Relaxed structures from a DFT study of interstitial Ag in ZrSiO4 (I41/amd)

They can include metastable forms and reference structures, such as a clean host or a free molecule. Learned potentials proposed many of the starting structures, and made any amorphous part.

A periodic cell (AgO168Si42Zr42, charge +2, atomic moments summing to 0.9 μB), relaxed in r2SCAN:
253
Lattice="-13.2452 0 5.988 -6.6226 -13.2452 0 3.3113 3.3113 14.9701" pbc="T T T"
O -4.528 -8.258 0.32
Si -3.312 -5.019 0.734
O -6.49 -10.284 1.09
O -6.594 -12.752 1.267
O -9.987 -12.806 1.828
O -3.304 -6.213 1.826
O -3.338 -3.795 1.808
Si -6.471 -11.401 2.212
Si -6.619 -4.939 2.247
Zr -3.471 -1.792 2.213
O -7.841 -8.275 2.67
O -5.401 -8.265 2.674
O -1.166 -1.996 2.745
O -5.456 -1.661 2.655
Ag -1.434 0.001 3.008
O -7.792 -11.244 3.246
O -12.082 -11.576 3.327
O -5.398 -4.955 3.317
O -7.838 -4.944 3.316
Si -6.621 -8.251 3.743
Zr -9.928 -4.945 3.741
Si -6.668 -1.649 3.748
Zr -10.096 -11.448 3.771
Zr -3.311 -5.01 3.755
O -9.961 -9.447 4.176
O -3.308 -7.075 4.172
O -9.929 -7.028 4.163
O -9.93 -2.866 4.165
O -3.371 -2.888 4.151
O -3.372 -0.437 4.161
O 0.04 -0.493 4.72
O -13.242 -9.506 4.812
O -6.602 -9.466 4.838
O -13.242 -7.069 4.815
O -6.626 -7.039 4.817
O -6.629 -2.866 4.815
O -6.625 -0.425 4.808
Zr -13.236 -4.999 5.229
Zr -6.623 -4.957 5.239
Si -3.323 -1.677 5.236
Si -9.916 -1.646 5.231
Zr -13.293 -11.586 5.257
Zr -6.563 -11.513 5.29
Si -9.936 -8.224 5.253
O -8.716 -11.602 5.594
O -17.794 -11.617 5.667
O -15.354 -11.595 5.666
O -11.161 -11.551 5.666
O -11.15 -4.963 5.666
O -8.71 -4.957 5.662
O -4.527 -4.975 5.664
O -2.088 -4.969 5.661
O -15.335 -8.293 6.31
O -11.154 -8.254 6.319
O -8.708 -8.259 6.308
O -4.531 -8.282 6.316
O -11.14 -1.651 6.298
O -4.524 -1.658 6.317
O -2.064 -1.675 6.259
O -8.702 -1.647 6.31
Si -16.57 -11.603 6.737
Si -9.909 -11.589 6.717
Zr -13.249 -8.288 6.737
Si -9.928 -4.965 6.736
Si -3.307 -4.97 6.738
Zr -13.19 -1.729 6.69
Zr -6.612 -1.657 6.737
Zr -6.619 -8.246 6.751
O -13.226 -3.777 7.142
O 0.002 0.439 7.124
O -13.252 -10.377 7.159
O -6.615 -10.377 7.159
O -13.249 -6.206 7.16
O -6.622 -6.176 7.161
O -6.617 -3.74 7.161
O -6.615 0.434 7.154
O -16.567 -10.383 7.808
O -9.894 -10.371 7.787
O -9.927 -6.185 7.809
O -3.308 -6.186 7.811
O -9.923 -3.746 7.809
O -3.301 -3.743 7.802
O -9.942 0.428 7.814
O -3.286 0.429 7.775
Si -13.227 -11.596 8.23
Zr -16.553 -8.295 8.232
Zr -9.933 -8.275 8.234
Zr -3.312 -8.275 8.235
Si -13.242 -4.994 8.235
Si -6.621 -4.958 8.236
Zr -9.877 -1.666 8.229
Zr -3.305 -1.658 8.233
Si 0.007 1.639 8.233
O -11.98 -1.735 8.618
O -14.466 -8.298 8.658
O -12.025 -8.301 8.655
O -7.84 -8.282 8.656
O -5.406 -8.279 8.659
O -7.818 -1.656 8.659
O -5.387 -1.652 8.656
O -1.21 -1.648 8.651
O -14.444 -11.602 9.304
O -12.003 -11.595 9.291
O -18.605 -11.515 9.348
O -14.462 -4.967 9.307
O -12.022 -4.984 9.304
O -7.84 -4.963 9.307
O -5.4 -4.963 9.303
O -1.212 1.64 9.299
O 1.225 1.64 9.302
Zr -16.499 -11.595 9.742
Zr -9.921 -11.588 9.718
Si -13.244 -8.309 9.726
Si -6.625 -8.282 9.734
Zr -9.927 -4.975 9.733
Zr -3.311 -4.961 9.728
Si -6.599 -1.658 9.735
Si 0.004 -1.653 9.739
Si -13.088 -1.847 9.766
O -9.929 -9.503 10.149
O -3.3 -2.864 10.146
O -3.3 -0.428 10.14
O -16.55 -9.511 10.16
O -9.934 -7.065 10.151
O -3.324 -7.054 10.157
O -9.932 -2.876 10.161
O -9.929 -0.441 10.153
O -13.242 -9.522 10.802
O -6.624 -9.504 10.807
O -13.245 -7.09 10.801
O -6.624 -7.064 10.807
O -6.612 -2.877 10.802
O -6.608 -0.437 10.801
O 0.005 -0.433 10.809
O -13.104 -2.961 10.889
Si -16.554 -8.292 11.234
Si -9.937 -8.284 11.224
Si -3.33 -8.275 11.22
Zr -6.622 -4.968 11.224
Si -9.923 -1.656 11.234
Si -3.303 -1.645 11.219
Zr -6.6 1.644 11.23
Zr 0.005 1.655 11.235
Zr -13.234 -5.041 11.254
O -4.533 -4.946 11.638
O -2.092 -4.947 11.645
O -4.518 1.66 11.643
O -17.757 -11.597 11.671
O -15.321 -11.599 11.654
O -11.147 -4.995 11.656
O -8.71 -4.967 11.653
O -2.077 1.662 11.654
O 2.088 1.67 11.661
O -15.335 -8.288 12.303
O -11.155 -8.284 12.298
O -8.717 -8.283 12.298
O -4.542 -8.281 12.308
O -8.707 -1.657 12.304
O -11.151 -1.632 12.302
O -4.523 -1.644 12.291
O -2.085 -1.636 12.295
Zr -13.248 -8.303 12.728
Zr -6.637 -8.274 12.723
Si -9.927 -4.969 12.726
Si -3.315 -4.943 12.707
Zr -6.614 -1.66 12.722
Zr 0.005 -1.661 12.723
Si -9.906 1.651 12.738
Si -3.303 1.665 12.717
Zr -13.23 -1.692 12.765
O -13.246 -10.379 13.148
O -6.614 -3.747 13.145
O -6.621 0.43 13.147
O -6.605 -10.363 13.176
O -13.244 -6.207 13.157
O -6.619 -6.191 13.154
O -13.251 -3.766 13.18
O 0.033 0.437 13.167
O -16.547 -10.371 13.802
O -9.933 -10.365 13.796
O -9.923 -6.185 13.803
O -3.325 -6.167 13.767
O -9.941 -3.745 13.794
O -3.314 -3.726 13.787
O -9.917 0.433 13.806
O -3.316 0.447 13.79
Zr -9.948 -8.27 14.214
Zr -3.318 -8.241 14.184
Si -13.246 -4.991 14.238
Si -6.62 -4.964 14.218
Zr -9.919 -1.655 14.228
Zr -3.31 -1.634 14.209
Si -6.636 1.647 14.218
Si 0.022 1.657 14.236
O -14.471 -8.285 14.645
O -12.032 -8.287 14.649
O -7.85 -8.28 14.64
O -7.836 -1.652 14.644
O -1.218 -1.679 14.636
O -12.024 -1.65 14.648
O -5.395 -1.644 14.642
O -5.39 -8.254 14.696
O -14.466 -4.987 15.304
O -12.024 -4.984 15.304
O -7.839 -4.95 15.293
O -5.402 -4.966 15.296
O -1.229 1.624 15.289
O -7.85 1.653 15.295
O -5.417 1.657 15.29
O 1.215 1.667 15.36
Si -13.255 -8.279 15.718
Si -6.648 -8.255 15.72
Zr -9.935 -4.96 15.719
Zr -3.303 -4.894 15.692
Si -6.616 -1.639 15.712
Zr -9.934 1.657 15.722
Zr -3.36 1.664 15.695
O -16.572 -9.498 16.143
O -9.946 -9.499 16.147
O -9.949 -7.056 16.141
O -9.932 -2.871 16.142
O -3.308 -2.844 16.142
O -9.932 -0.431 16.15
O -3.305 -0.413 16.139
O -13.262 -9.498 16.791
O -13.259 -7.062 16.793
O -6.693 -7.043 16.804
O -13.244 -2.876 16.79
O -6.612 -2.857 16.786
O -6.626 -0.423 16.787
Si -9.985 -8.273 17.205
Zr -13.245 -4.971 17.218
Zr -6.625 -4.92 17.202
Si -9.93 -1.653 17.217
Zr -6.64 1.663 17.214
O -11.152 -4.972 17.641
O -8.711 -4.963 17.639
O -4.559 1.667 17.637
O -8.72 1.674 17.654
O -15.359 -8.28 18.288
O -11.186 -8.277 18.289
O -11.147 -1.656 18.293
O -8.711 -1.654 18.291
Zr -13.266 -8.276 18.706
Si -9.933 -4.973 18.709
Si -9.94 1.673 18.718
O -13.259 -6.191 19.14
O -13.235 -3.75 19.132
O -6.621 2.885 19.135
O -9.934 0.443 19.791
O -9.946 2.874 19.824
Si -13.242 -4.967 20.207
O -12.018 -1.675 20.637

A periodic cell (AgO168Si42Zr42, charge -4, atomic moments summing to 0.8 μB), relaxed in r2SCAN:
253
Lattice="-13.2452 0 5.988 -6.6226 -13.2452 0 3.3113 3.3113 14.9701" pbc="T T T"
O -4.519 -8.214 0.311
Si -3.316 -4.947 0.749
O -7.926 -12.368 1.07
O -6.661 -10.257 1.219
O -3.305 -6.162 1.825
O -3.322 -3.733 1.822
O -10.137 -12.824 1.876
Si -6.768 -11.634 2.17
Si -6.621 -4.953 2.242
Zr -3.339 -1.606 2.247
O -7.843 -8.218 2.681
O -5.401 -8.212 2.686
O -5.421 -1.695 2.663
O -1.226 -1.649 2.678
O -12.03 -11.539 3.336
O -7.84 -4.963 3.313
O -5.403 -4.944 3.316
O -7.87 -11.575 3.425
O -5.526 -11.343 3.416
Zr -9.939 -11.592 3.745
Si -6.623 -8.239 3.75
Zr -9.93 -4.983 3.726
Zr -3.306 -4.952 3.732
Si -6.638 -1.662 3.731
O -9.864 -2.902 4.119
O -9.932 -9.488 4.162
O -9.935 -7.059 4.172
O -3.293 -7.016 4.198
O -3.296 -2.877 4.171
O -3.326 -0.439 4.198
O -13.237 -9.486 4.817
O -13.233 -7.052 4.807
O -6.615 -7.013 4.821
O -6.639 -2.874 4.807
O 0.04 -0.454 4.797
O -6.611 -0.438 4.785
O -6.667 -9.419 4.864
Zr -13.24 -11.591 5.236
Zr -6.615 -11.552 5.205
Si -9.943 -8.279 5.241
Zr -13.249 -4.98 5.242
Zr -6.62 -4.947 5.248
Si -9.951 -1.711 5.23
Si -3.301 -1.666 5.247
O -15.308 -11.585 5.561
O -11.149 -11.536 5.647
O -17.65 -11.343 5.567
O -8.718 -11.584 5.714
O -11.15 -5 5.651
O -8.713 -4.978 5.667
O -2.085 -4.952 5.673
O -4.527 -4.949 5.67
O -11.178 -1.962 6.235
O -11.164 -8.297 6.313
O -8.731 -8.271 6.324
O -15.321 -8.222 6.307
O -4.519 -8.242 6.331
O -8.715 -1.654 6.296
O -4.518 -1.704 6.316
O -2.086 -1.643 6.322
Si -9.96 -11.582 6.74
Zr -6.622 -8.268 6.738
Si -9.94 -5 6.731
Si -3.306 -4.958 6.738
Zr -13.329 -1.734 6.741
Zr -6.603 -1.607 6.728
Si -16.411 -11.639 6.816
Zr -13.26 -8.341 6.757
O -13.25 -3.822 7.135
O -6.421 0.417 7.106
O -13.389 -10.412 7.158
O -6.635 -10.349 7.179
O -13.241 -6.234 7.175
O -6.62 -6.175 7.169
O -6.607 -3.739 7.154
O -0.008 0.432 7.177
Ag -11.594 0.237 7.48
O -9.99 -10.369 7.827
O -16.514 -10.26 7.767
O -9.942 -6.219 7.804
O -3.3 -6.177 7.809
O -9.924 -3.814 7.832
O -3.293 -3.745 7.817
O -3.35 0.431 7.801
O -15.254 -12.372 7.919
Si -13.596 -11.678 8.231
Si -6.671 -11.583 8.234
Zr -16.56 -8.274 8.247
Zr -9.937 -8.286 8.241
Zr -3.282 -8.281 8.235
Si -13.237 -5.009 8.237
Si -6.612 -4.949 8.231
Zr -9.858 -1.725 8.217
Zr -3.299 -1.647 8.232
O -7.842 -8.264 8.649
O -7.765 -1.679 8.638
O -14.456 -8.268 8.703
O -12.022 -8.29 8.667
O -5.389 -8.262 8.662
O -12.008 -1.95 8.728
O -5.35 -1.667 8.684
O -1.212 -1.645 8.661
O -12.172 -11.678 9.266
O -14.46 -4.963 9.306
O -12.024 -4.99 9.32
O -7.832 -4.953 9.302
O -5.389 -4.948 9.299
O -1.279 1.654 9.294
O 1.176 1.667 9.313
Zr -16.571 -11.541 9.631
O -14.434 -11.129 9.588
Zr -10.074 -11.592 9.7
Si -6.619 -8.266 9.721
Zr -9.931 -4.961 9.733
Zr -3.297 -4.967 9.731
Si -13.236 -1.696 9.732
Si -6.581 -1.642 9.736
Si 0.01 -1.642 9.726
Si -13.226 -8.265 9.76
O -3.27 -7.053 10.142
O -9.918 -0.422 10.092
O -16.602 -9.453 10.168
O -9.95 -9.493 10.169
O -9.918 -7.056 10.165
O -9.873 -2.884 10.187
O -3.291 -2.869 10.163
O -3.311 -0.427 10.151
O -6.654 -9.496 10.768
O -13.237 -7.019 10.806
O -6.632 -7.03 10.77
O -13.318 -2.884 10.847
O -6.6 -2.858 10.811
O -6.645 -0.422 10.803
O 0.009 -0.424 10.796
O -13.105 -9.409 10.904
Zr -13.277 -11.528 11.236
Si -16.547 -8.251 11.241
Si -9.922 -8.272 11.245
Si -3.285 -8.282 11.22
Zr -13.246 -4.955 11.241
Zr -6.627 -4.942 11.221
Si -9.922 -1.616 11.199
Si -3.307 -1.642 11.225
Zr -0.04 1.686 11.211
O -4.522 -4.964 11.648
O -8.724 -4.938 11.631
O -2.08 -4.937 11.637
O -4.545 1.67 11.637
O 2.073 1.702 11.646
O -17.785 -11.603 11.663
O -11.154 -4.961 11.667
O -2.111 1.662 11.652
O -15.317 -11.641 11.76
O -4.554 -8.321 12.189
O -15.319 -8.275 12.309
O -8.694 -8.273 12.31
O -11.113 -8.23 12.34
O -11.145 -1.637 12.276
O -8.719 -1.602 12.3
O -4.531 -1.633 12.289
O -2.088 -1.63 12.295
Zr -6.591 -8.221 12.719
Si -9.922 -4.956 12.725
Si -3.295 -4.943 12.717
Zr -13.237 -1.627 12.712
Zr -6.627 -1.619 12.718
Zr 0.001 -1.635 12.718
Si -9.961 1.647 12.734
Si -3.33 1.67 12.714
Zr -13.189 -8.258 12.759
O -6.617 -10.361 13.138
O -6.734 -6.089 13.063
O -0.033 0.446 13.132
O -13.24 -10.349 13.191
O -13.234 -6.162 13.158
O -13.226 -3.724 13.168
O -6.623 -3.693 13.157
O -6.609 0.434 13.187
O -16.593 -10.369 13.806
O -9.954 -10.359 13.791
O -9.889 -6.17 13.803
O -3.252 -6.142 13.79
O -9.92 -3.733 13.792
O -3.312 -3.703 13.764
O -9.992 0.441 13.836
O -3.35 0.447 13.786
Si -13.227 -4.946 14.23
Si -6.625 -4.939 14.203
Zr -9.932 -1.637 14.214
Zr -3.317 -1.64 14.222
Si -6.642 1.662 14.239
Si -0.052 1.665 14.206
Zr -9.79 -8.277 14.254
Zr -3.296 -8.235 14.325
O -5.429 -7.823 14.366
O -14.424 -8.26 14.646
O -12.015 -1.653 14.644
O -7.85 -1.653 14.648
O -5.405 -1.65 14.646
O -1.225 -1.631 14.646
O -7.692 -8.364 14.686
O -11.968 -8.26 14.671
O -12.003 -4.956 15.294
O -7.827 -4.961 15.297
O -14.45 -4.949 15.294
O -5.396 -4.942 15.261
O -7.871 1.649 15.303
O -1.282 1.645 15.261
O 1.133 1.635 15.305
O -5.424 1.661 15.311
Si -6.27 -8.362 15.724
Si -13.202 -8.272 15.728
Zr -9.909 -4.959 15.72
Zr -3.29 -4.963 15.71
Si -6.626 -1.663 15.716
Zr -9.969 1.67 15.727
Zr -3.336 1.67 15.716
O -16.504 -9.49 16.11
O -9.899 -9.496 16.147
O -9.87 -7.048 16.133
O -9.92 -2.866 16.139
O -3.308 -2.849 16.132
O -3.327 -0.421 16.141
O -9.943 -0.428 16.155
O -13.243 -9.503 16.782
O -6.477 -7.092 16.794
O -13.234 -7.036 16.781
O -13.236 -2.863 16.783
O -6.62 -2.884 16.786
O -6.637 -0.439 16.778
Si -9.906 -8.266 17.212
Zr -13.224 -4.959 17.221
Zr -6.591 -5.021 17.201
Si -9.933 -1.652 17.217
Zr -6.646 1.67 17.228
O -8.691 -4.969 17.639
O -11.121 -4.948 17.626
O -4.544 1.672 17.631
O -8.741 1.668 17.665
O -11.149 -8.267 18.239
O -15.33 -8.287 18.281
O -11.158 -1.672 18.279
O -8.714 -1.652 18.285
Si -9.911 -4.961 18.713
Si -9.969 1.686 18.735
Zr -13.251 -8.248 18.75
O -13.182 -6.109 19.093
O -13.243 -3.704 19.134
O -6.671 2.847 19.152
O -10.016 0.414 19.745
O -9.965 2.882 19.843
Si -13.229 -4.93 20.208
O -12.035 -1.648 20.628

A periodic cell (AgO64Si16Zr16, charge +1), relaxed in r2SCAN:
97
Lattice="6.6226 -6.6226 5.988 6.6226 6.6226 5.988 -6.6226 -6.6226 5.988" pbc="T T T"
O 1.307 -1.756 2.617
O -1.106 -1.931 2.679
Si 0.178 -1.835 3.741
Zr 3.309 1.652 3.737
O 3.316 -2.883 4.174
O 3.317 -0.438 4.168
O 0.265 -0.548 4.801
O 0.101 -2.963 4.867
Si 3.32 -1.659 5.239
Zr -0.001 -5.014 5.252
O -4.534 -4.976 5.659
O -2.095 -4.959 5.663
O 2.088 -5.008 5.664
O 4.534 -4.954 5.687
O 4.532 1.649 5.667
O 2.1 1.667 5.669
O 2.116 -1.663 6.334
O 4.541 -1.659 6.31
Si -3.316 -4.963 6.735
Si 3.299 -4.975 6.742
Zr 0.023 -1.675 6.748
Zr 6.618 -1.652 6.735
Si 3.319 1.644 6.734
Zr 6.643 4.941 6.721
O 6.698 -3.731 7.101
O 6.63 2.849 7.134
O -0.009 -6.195 7.175
O 6.577 -6.19 7.235
O -0.038 -3.75 7.176
O 6.625 0.425 7.159
O -3.32 -6.184 7.806
O 3.296 -6.185 7.837
O -3.303 -3.746 7.811
O 3.229 -3.736 7.799
O 3.316 0.433 7.803
O 3.297 2.864 7.801
Zr -3.266 -8.279 8.218
Zr 3.233 -8.34 8.196
Si -0.053 -4.967 8.232
Si 6.649 -4.889 8.216
Zr 3.313 -1.634 8.219
Si 6.625 1.645 8.23
O 1.196 -8.316 8.62
O -1.221 -1.642 8.641
O -1.213 -8.269 8.654
O 5.403 -1.677 8.662
O 7.848 -1.658 8.677
O 1.214 -1.637 8.66
O -1.253 -4.989 9.313
O 1.158 -4.933 9.312
O 7.835 -4.944 9.321
O 5.402 -4.632 9.251
O 5.404 1.649 9.302
O 7.848 1.65 9.296
Si 0.001 -8.281 9.727
Ag 5.029 -6.689 9.713
Zr 3.16 -4.817 9.731
Si 6.624 -1.659 9.73
Si -0.012 -1.645 9.729
Zr 3.313 1.656 9.732
Zr 9.933 1.656 9.729
O 3.288 -9.49 10.134
O 3.277 -2.815 10.146
O 3.331 -0.403 10.145
O 2.978 -7.054 10.209
O 9.952 -2.876 10.163
O 9.951 -0.436 10.156
O 0 -9.505 10.78
O 0.02 -7.06 10.795
O -0.021 -2.871 10.797
O 6.658 -2.853 10.838
O -0.014 -0.436 10.817
O 6.612 -0.445 10.804
Zr -0.003 -11.59 11.219
Si 3.234 -8.303 11.241
Zr -0.024 -4.97 11.239
Si 9.952 -1.652 11.228
Si 3.31 -1.603 11.225
Zr 6.68 -4.893 11.259
O 4.527 -4.958 11.62
O 2.078 -4.884 11.66
O 4.533 -8.234 12.222
O 8.717 -1.661 12.295
O 2.093 -1.62 12.282
O 4.538 -1.648 12.283
O 11.147 -1.648 12.335
O 2.076 -8.356 12.355
Si 3.318 -4.958 12.716
Zr 6.615 -1.649 12.723
O 6.614 -6.18 13.111
O 6.625 -3.752 13.15
O 3.295 -6.191 13.771
O 3.353 -3.746 13.794
Zr 3.31 -8.277 14.227
Si 6.618 -4.986 14.218
O 5.401 -4.986 15.291
O 7.842 -4.986 15.282

A periodic cell (AgO64Si16Zr16, charge +3), relaxed in HSE06 with forces of up to 0.16 eV/Å left:
97
Lattice="6.6226 -6.6226 5.988 6.6226 6.6226 5.988 -6.6226 -6.6226 5.988" pbc="T T T"
O 1.249 -1.782 2.597
O -1.198 -1.916 2.768
Zr 3.353 1.649 3.733
Si 0.187 -1.869 3.771
O 3.303 -0.455 4.139
O 3.301 -2.89 4.153
O 0.004 -0.465 4.619
O 0.14 -2.952 4.904
Si 3.312 -1.667 5.223
Zr 0.018 -5.036 5.252
O -2.088 -4.968 5.649
O -4.533 -5.017 5.653
O 2.117 -5.033 5.661
O 4.575 -4.949 5.677
O 2.107 1.621 5.664
O 4.537 1.632 5.655
O 4.528 -1.677 6.301
O 2.081 -1.622 6.292
Zr 6.687 4.877 6.646
Si -3.306 -4.978 6.726
Si 3.335 -4.963 6.719
Zr 6.636 -1.61 6.7
Si 3.327 1.604 6.726
Zr 0.008 -1.709 6.8
O 6.76 -3.688 7.049
O 6.627 0.443 7.144
O 6.609 2.858 7.144
O -0.005 -6.206 7.152
O -0.002 -3.773 7.182
O 6.641 -6.17 7.296
O -3.316 -6.19 7.809
O 3.379 -6.202 7.82
O -3.315 -3.755 7.797
O 3.243 -3.762 7.811
O 3.343 0.413 7.811
O 3.302 2.824 7.798
Zr 3.142 -8.43 8.181
Zr -3.27 -8.294 8.215
Si -0.031 -4.995 8.227
Si 6.812 -4.786 8.169
Zr 3.331 -1.646 8.199
Si 6.636 1.642 8.235
O -1.223 -8.277 8.625
O 1.178 -8.264 8.622
O -1.199 -1.654 8.647
O 5.423 -1.687 8.626
O 7.855 -1.662 8.645
O 1.226 -1.648 8.653
Ag 5.256 -6.632 8.979
O 5.434 -4.727 9.188
O -1.221 -4.99 9.315
O 1.182 -5.006 9.315
O 7.874 -4.866 9.347
O 7.857 1.645 9.297
O 5.425 1.668 9.314
Si -0.032 -8.273 9.713
Si 6.633 -1.66 9.704
Si 0.01 -1.648 9.726
Zr 3.332 1.624 9.738
Zr 9.944 1.64 9.71
Zr 3.143 -4.84 9.763
O 3.241 -9.508 10.13
O 3.332 -7.068 10.124
O 3.303 -2.846 10.14
O 3.343 -0.436 10.126
O 9.98 -2.883 10.154
O 9.969 -0.448 10.151
O -0.001 -9.496 10.756
O -0.005 -7.061 10.788
O 0.022 -2.884 10.791
O 6.611 -2.876 10.796
O 0.004 -0.454 10.835
O 6.625 -0.462 10.796
Zr 0.014 -11.562 11.142
Si 3.32 -8.303 11.221
Zr -0.028 -4.993 11.235
Si 9.972 -1.664 11.225
Si 3.328 -1.627 11.212
Zr 6.689 -4.889 11.288
O 4.536 -4.986 11.571
O 2.094 -4.941 11.649
O 4.571 -8.312 12.253
O 2.111 -8.246 12.289
O 4.538 -1.655 12.283
O 8.717 -1.696 12.281
O 2.107 -1.643 12.272
O 11.158 -1.663 12.354
Si 3.35 -4.98 12.702
Zr 6.595 -1.65 12.694
O 6.627 -6.192 13.083
O 6.646 -3.762 13.134
O 3.344 -6.196 13.775
O 3.363 -3.762 13.773
Zr 3.317 -8.285 14.218
Si 6.635 -5.001 14.197
O 5.426 -4.996 15.275
O 7.85 -5.001 15.27

A periodic cell (AgO64Si16Zr16, charge +2, net moment 1 μB), relaxed in HSE06 with forces of up to 0.11 eV/Å left:
97
Lattice="6.6226 -6.6226 5.988 6.6226 6.6226 5.988 -6.6226 -6.6226 5.988" pbc="T T T"
O 1.26 -1.745 2.611
O -1.164 -1.988 2.731
Zr 3.347 1.646 3.733
Si 0.157 -1.852 3.763
O 3.318 -0.454 4.144
O 3.311 -2.888 4.152
O 0.03 -0.5 4.701
O 0.15 -2.957 4.893
Zr 0.016 -5.026 5.247
Si 3.32 -1.667 5.225
O -4.518 -5.008 5.644
O -2.083 -4.969 5.65
O 2.112 -5.013 5.643
O 4.561 -4.955 5.683
O 2.104 1.622 5.659
O 4.538 1.636 5.657
O 4.538 -1.677 6.301
O 2.102 -1.634 6.305
Si -3.301 -4.977 6.725
Si 3.315 -4.967 6.721
Zr 6.639 -1.619 6.703
Si 3.322 1.607 6.723
Zr 6.675 4.893 6.672
Zr 0.014 -1.69 6.766
O 6.769 -3.688 7.058
O 6.627 0.437 7.143
O 6.638 2.848 7.125
O 0.006 -6.203 7.155
O 6.651 -6.144 7.238
O -0.003 -3.766 7.176
O -3.305 -6.191 7.804
O 3.301 -6.196 7.812
O -3.309 -3.757 7.799
O 3.247 -3.757 7.807
O 3.342 0.413 7.806
O 3.292 2.826 7.796
Zr 3.166 -8.417 8.187
Zr -3.274 -8.291 8.214
Si -0.025 -4.985 8.226
Si 6.777 -4.799 8.183
Zr 3.328 -1.649 8.205
Si 6.638 1.643 8.228
O -1.221 -8.277 8.627
O 1.181 -8.289 8.618
O -1.201 -1.653 8.639
O 5.423 -1.684 8.634
O 1.226 -1.646 8.65
O 7.86 -1.663 8.651
Ag 5.214 -6.634 8.985
O 5.46 -4.654 9.221
O -1.221 -4.991 9.311
O 1.182 -4.979 9.319
O 7.881 -4.903 9.336
O 7.861 1.643 9.288
O 5.424 1.662 9.304
Si -0.025 -8.282 9.713
Si 6.637 -1.664 9.71
Si 0.008 -1.65 9.722
Zr 3.329 1.628 9.733
Zr 9.948 1.642 9.71
Zr 3.165 -4.85 9.753
O 3.248 -9.511 10.131
O 3.276 -7.071 10.129
O 3.292 -2.847 10.142
O 3.342 -0.434 10.13
O 9.981 -2.883 10.154
O 9.965 -0.448 10.151
O -0.002 -9.501 10.762
O 0.007 -7.064 10.784
O 0.011 -2.88 10.793
O 6.64 -2.868 10.814
O 0 -0.456 10.829
O 6.626 -0.458 10.796
Zr 0.017 -11.578 11.172
Si 3.309 -8.3 11.217
Zr -0.019 -4.987 11.231
Si 9.968 -1.663 11.224
Si 3.322 -1.628 11.214
Zr 6.676 -4.91 11.265
O 4.533 -4.992 11.574
O 2.097 -4.942 11.645
O 4.561 -8.308 12.249
O 2.11 -8.262 12.299
O 4.538 -1.657 12.28
O 8.721 -1.698 12.283
O 2.104 -1.643 12.277
O 11.156 -1.655 12.351
Si 3.346 -4.981 12.702
Zr 6.603 -1.657 12.696
O 6.624 -6.19 13.094
O 6.635 -3.765 13.132
O 3.34 -6.198 13.774
O 3.362 -3.761 13.771
Zr 3.323 -8.287 14.214
Si 6.631 -4.997 14.203
O 5.422 -4.994 15.285
O 7.85 -5 15.274

A periodic cell (AgO64Si16Zr16, charge +1), relaxed in HSE06:
97
Lattice="6.6226 -6.6226 5.988 6.6226 6.6226 5.988 -6.6226 -6.6226 5.988" pbc="T T T"
Ag 1.587 0.066 2.228
O -1.21 -1.679 2.644
O 1.217 -1.976 2.717
Si -0.028 -1.73 3.755
Zr 3.393 1.715 3.778
O 3.321 -0.444 4.13
O 3.392 -2.885 4.169
O 0.038 -0.439 4.745
O -0.075 -2.887 4.872
Zr 0.003 -4.971 5.237
Si 3.32 -1.648 5.231
O 4.501 -4.961 5.632
O -2.08 -4.894 5.602
O 2.104 1.649 5.622
O -4.53 -5.007 5.731
O 2.084 -4.966 5.657
O 4.524 1.659 5.661
O 2.091 -1.671 6.292
O 4.528 -1.615 6.313
Si 3.301 -4.965 6.733
Si -3.236 -4.938 6.719
Zr 0.001 -1.657 6.741
Zr 6.621 -1.612 6.722
Si 3.294 1.651 6.734
Zr 6.559 4.881 6.696
O 6.523 -3.662 7.106
O 6.587 2.846 7.118
O -0.019 -6.183 7.161
O 6.36 -6.067 7.165
O -0.001 -3.746 7.175
O 6.633 0.444 7.152
O -2.989 -6.181 7.761
O 3.305 -6.182 7.808
O -3.289 -3.756 7.83
O 3.305 -3.745 7.802
O 3.294 0.439 7.811
O 3.294 2.871 7.803
Zr -3.16 -8.431 8.233
Zr 3.31 -8.276 8.237
Si 0 -4.965 8.233
Si 6.444 -4.79 8.233
Zr 3.311 -1.657 8.232
Si 6.62 1.654 8.23
O -1.159 -8.314 8.644
O 1.247 -8.26 8.643
O 5.399 -1.651 8.662
O 7.836 -1.65 8.655
O -1.217 -1.639 8.661
O 1.215 -1.64 8.653
O 1.21 -4.977 9.312
O -1.192 -4.933 9.346
O 7.725 -4.714 9.298
O 5.401 1.655 9.288
O 7.837 1.674 9.303
O 5.317 -4.866 9.36
Si 0.051 -8.281 9.727
Zr 3.267 -4.967 9.743
Si 0.003 -1.64 9.73
Si 6.619 -1.647 9.731
Zr 9.931 1.631 9.743
Zr 3.312 1.653 9.722
O 3.302 -9.496 10.146
O 3.317 -7.065 10.149
O 3.271 -2.874 10.151
O 9.946 -2.864 10.155
O 3.324 -0.437 10.172
O 9.927 -0.439 10.154
O 0.033 -9.493 10.789
O 0.008 -7.057 10.79
O -0.006 -2.871 10.802
O 6.616 -2.847 10.83
O 0.006 -0.45 10.842
O 6.62 -0.43 10.807
Zr -0.026 -11.57 11.211
Si 3.314 -8.282 11.226
Zr 0.01 -4.979 11.226
Zr 6.603 -4.943 11.24
Si 3.303 -1.666 11.232
Si 9.923 -1.648 11.226
O 2.088 -4.976 11.662
O 4.525 -5.003 11.663
O 2.097 -8.285 12.301
O 4.528 -8.269 12.306
O 2.097 -1.671 12.332
O 4.539 -1.736 12.295
O 8.716 -1.65 12.298
O 11.14 -1.671 12.296
Si 3.313 -5.019 12.724
Zr 6.646 -1.654 12.708
O 6.636 -6.185 13.128
O 6.641 -3.758 13.146
O 3.291 -6.216 13.808
O 3.346 -3.809 13.808
Zr 3.307 -8.279 14.214
Si 6.633 -4.979 14.22
O 5.412 -4.987 15.293
O 7.839 -4.981 15.312
